First-principles data

Calculations on the (11-20) surface of ZrTaNb2N4 (P3m1) (7.5 Å film) with r²SCAN+D3(BJ)-ATM (remark: doubtful: it includes the strain energy of another functional's geometry) yield a specific surface energy of 2.94 J/m2.
Calculations on Mn(Ni) (site 2 of 2) in ThNi (Pnma) (1 out of 16) with r²SCAN+rVV10 (remark: doubtful: it includes the strain energy of another functional's geometry) yield a substitution energy of 1.49 eV.
With revPBE+D3(BJ), we obtain for AgCuS (Cmcm) (remark: doubtful: it includes the strain energy of another functional's geometry) an enthalpy of formation of -0.08 eV/atom.
With PBE+D3, we obtain for ZnAl2 (Immm) a density of states N(E) averaged over approximately E_F ± 0.2 eV of 0.373 states/eV per atom.
When LaAg (Pm-3m) is measured, the volume is 26.58 Å³/atom (diffraction). With PET-OMAD-S (machine-learned potential), we obtain for LaAg (Pm-3m) a mean atomic volume of 26.7 A^3/atom.
With rigid-ion Morse (force field), we obtain for the (010) surface of SnGeO4 (P21212) (7.7 Å film) a specific surface energy of 1.83 J/m2.
With r²SCAN, we obtain for Vac(S) (q = 0) (next to 3 Hf) in a sheet of Hf2SnS6 (27-atom supercell) (remark: doubtful) a work function of 5.21 eV.
Calculations on the (001) surface plane of Na4ZnCdS4 (I222) (slab thickness = 10.9 Å) with DFT-LDA yield a conduction band minimum below the vacuum level of 3.04 eV.
Calculations on O(N) in TaWN2 (P-6m2) (1 out of 18) with GGA-PBEsol yield a density of states N(E) averaged over approximately E_F ± 0.4 eV of 0.386 states/eV per atom.
Calculations on Pb substituting for Ga in Sc2InGaO6 (R3) (1 in 4) with GGA-PBEsol yield a calculated largest spacing between adjacent energy levels near the Fermi level of 1.588 eV and a calculated ε(lowest unoccupied) − ε(highest occupied) of 0.077 eV.
With WC, we obtain for a sheet of BiSb3S3Te3 (remark: doubtful) an ionization energy of 5.40 eV.
Calculations on IrNiGe2 (Pmn2_1) with GGA-PBE yield an enthalpy of formation of -0.34 eV/atom.
In the lab, CsHF2 (I4/mcm) shows a = 6.14, c = 7.84 Å (α, 313 K). With GGA-PBEsol, we obtain for alpha-CsHF2 (I4/mcm) a lattice constant a of 6.103 Å and a length of lattice vector c of 7.692 Å.
Calculations on F(i) (q = 0) in Ge (I4_1/amd) (+1% biaxial strain in the (001) plane, 32-atom supercell) with GGA-PBE (remark: doubtful) yield a density of states N(E) averaged over approximately E_F ± 0.4 eV of 0.113 states/eV per atom.
Calculations on Mn2RuPtP2 (Pmn2_1) with PET-OMat-S (machine-learned potential) yield a mean atomic volume of 13.6 A^3/atom.
With GGA-PBEsol, we obtain for Zn3CdTe4 (P63mc) a formation energy referenced to the P63mc phases of CdTe and ZnTe of 6.250 meV per atom.
Calculations on Pb8SeS3Te4 (I4/mmm) with HSE (remark: doubtful: it includes the strain energy of another functional's geometry) yield a formation energy referenced to the P4/mmm phases of Pb2SeTe and Pb2STe of -0.355 meV per atom.
With PET-MAD-S 1.6 (machine-learned potential), we obtain for MoReS2Te2 (Imm2) an enthalpy of formation of -0.58 eV/atom.
With GGA-PBEsol, we obtain for the (110) surface plane of Ti4CN3 (P4/mmm) (slab thickness = 8.5 Å) a work function of 3.20 eV.
With GGA-PBEsol, we obtain for Y3Th (Pm-3m) a mean atomic volume of 30.6 A^3/atom.
Calculations on an ultrathin sheet of NiPSeS2 with GGA-PBE (remark: not the ground state) yield a calculated E_g of 0.00 eV.
Calculations on the (11-20) surface plane of Co2Pd (P-3m1) (slab thickness = 6.6 Å) with GGA-PBE yield a work function of 4.54 eV.
With vdW-DF, we obtain for Vac(Se) (q = 0) (site 1 of 4) in TaSSe (P3m1) (36-atom supercell) (remark: doubtful) a density of states N(E) averaged over approximately E_F ± 0.4 eV of 0.615 states/eV per atom.
Calculations on B(Al) (site 1 of 4) in TaTiAl8 (P2/m) (1 out of 32) with r²SCAN+SOC yield a density of states N(E) averaged over approximately E_F ± 0.4 eV of 0.477 states/eV per atom.